DFT results

With MACE-MPA-0 (machine-learned potential), we obtain for cubic SrTaO3 a lowest zone-center optical phonon frequency (negative if imaginary) of 69.54 cm^-1.

Calculations on a sheet of NbSe2 with DFT-PBE yield a lowest zone-center optical phonon frequency (negative if imaginary) of 124.3 cm^-1.

With vdW-DF2, we obtain for ordered In0.5Al0.5Sn2C [P-6m2, no. 187] (remark: doubtful: it includes the strain energy of another functional's geometry) a formation energy from the elements of 0.93 eV/atom.

With DFT-PBEsol, we obtain for GeHf2N4 [Pm, no. 6] (remark: doubtful: it includes the strain energy of another functional's geometry) a formation energy from the elements of -0.97 eV/atom.

With DFT-PBE, we obtain for open-framework Si (Si24) [Cmcm] (+3% biaxial strain in the (100) plane) a calculated direct band gap of 0.711 eV. Measurements on unstrained Si (Cmcm) find a smallest direct gap of 1.51 eV (single crystal, optical absorption).

Calculations on Ta4VCN4 [Cm, no. 8] (-1.5% uniaxial strain along [001]) with PET-MAD-S 1.6 (machine-learned potential) yield a strain energy per atom of 3.429 meV atom⁻¹ and a σ (uniaxial, tension positive) of -7.323 GPa.

Calculations on D022 Mn3Ga [I4/mmm, no. 139] with DFT-PBEsol yield a volume per atom of 12.1 A^3/atom.

Calculations on CdMgSn2O6 [R3] with DFT-PBE yield a formation energy from the elements of -1.72 eV/atom.

Calculations on the magnesium zinc cadmium oxide Mg3Zn2CdO6 [Pm, no. 6] with DFT-PBEsol yield a volume per atom of 12.5 A^3/atom.

With MACE-MPA-0 (machine-learned potential), we obtain for ordered Ga0.25Al0.75P0.75As0.25 [Pmm2, no. 25] a volume per atom of 21.4 A^3/atom.

With EAM (force field), we obtain for intermetallic NiPtCuAl [F-43m, no. 216] (remark: without LO-TO splitting) an ω_max(Γ) of 297 cm^-1.

Calculations on rubidium tetrachlorocuprate [Cmce, no. 64] (+2% biaxial strain in the (001) plane) with DFT-PBEsol yield a magnetization M of 0.14 Bohr magnetons per atom.

With PET-OMat-S (machine-learned potential), we obtain for In3B2As5 [R3m, no. 160] (remark: without LO-TO splitting) an ω_max(Γ) of 624 cm^-1.

With DFT (LDA), we obtain for ottemannite Sn2S3 [Pnma] (+3% biaxial strain in the (010) plane) a CBM effective mass of 0.83 m_e.

Calculations on PbGeSb2TeSe4 [Cm, no. 8] with DFT (r2SCAN) yield a volume per atom of 30.1 A^3/atom.

With PBEsol+D3(BJ), we obtain for Cd2OTe [P3m1] a D(E) averaged from about 0.2 eV below to about 0.2 eV above EF of 0.258 states/eV per atom.